| formula | symmetry | case | functional | remark | result | expt. |
|---|---|---|---|---|---|---|
| Li2TlPO4 | No. 121 | - | AFQMC | - | atomisation energy per atom 4.688 eV/atom | - |
| Zr2RuGe | No. 11 | - | HSEsol | - | calculated electronic band gap 0.00 eV | - |
| CuAu-type NbIr | - | - | LDA | - | volume per atom 15.3 Å³ per atom | volume = 15.67 Å³/atom (diffraction) |
| ZrPbO4 | No. 65 | - | PBEsol | - | lowest optical-branch frequency at the BZ center (negative for an imaginary mode) 97.96 cm⁻¹ | - |
| BaCu2O3 | No. 65 | - | HSE06 | without LO-TO splitting | top zone-centre optical mode 606 cm⁻¹ | - |
| Li2PdH6 | Fm-3m | - | r²SCAN+SOC | doubtful: it includes the strain energy of another functional's geometry | formation energy -0.24 eV/atom | - |
| 9R Cu | - | - | r²SCAN+rVV10 | - | volume per atom 11.3 Å³ per atom | Cu (Fm-3m): volume = 11.81 Å³/atom (diffraction) |
| Zr2Al | P-62m | - | PBEsol | - | formation energy -0.24 eV/atom | - |
| NaAlS2 | C2 | - | HSE06 | - | calculated smallest direct gap 4.453 eV | - |
| ZrSc2Al9 | No. 164 | - | PET-OMAD-S (machine-learned potential) | - | transverse sound velocity v_t of the polycrystalline aggregate 4.199 km s⁻¹; Debye temperature Θ_D from the average sound velocity 539.0 K | - |
| Ga4Al3NAs6 | No. 160 | constrained to the Ga4Al3NP6 lattice | r²SCAN | - | lowest optical-branch frequency at the BZ center (negative for an imaginary mode) 35.08 cm⁻¹ | - |
| ordered Mg0.5Cd0.5Al2O4 | No. 216 | - | HSE06+BSE | - | n(589 nm) with excitonic effects 1.864 | - |
| Zr6PtSb2 | No. 189 | +1.2% (11-20) biaxial strain | r²SCAN+SOC | - | volume per atom 22.3 Å³ per atom | - |
| ordered SrCaMgAs0.5P1.5 | No. 8 | - | PBEsol | - | CBM effective mass 0.33 m₀ | - |
| Zr3GeO8 | No. 12 | - | PET-MAD-S 1.6 (machine-learned potential) | without LO-TO splitting | top zone-centre optical mode 794 cm⁻¹ | - |
| SiSTe | No. 166 | - | r²SCAN+D3(BJ) | - | formation energy -0.19 eV/atom | - |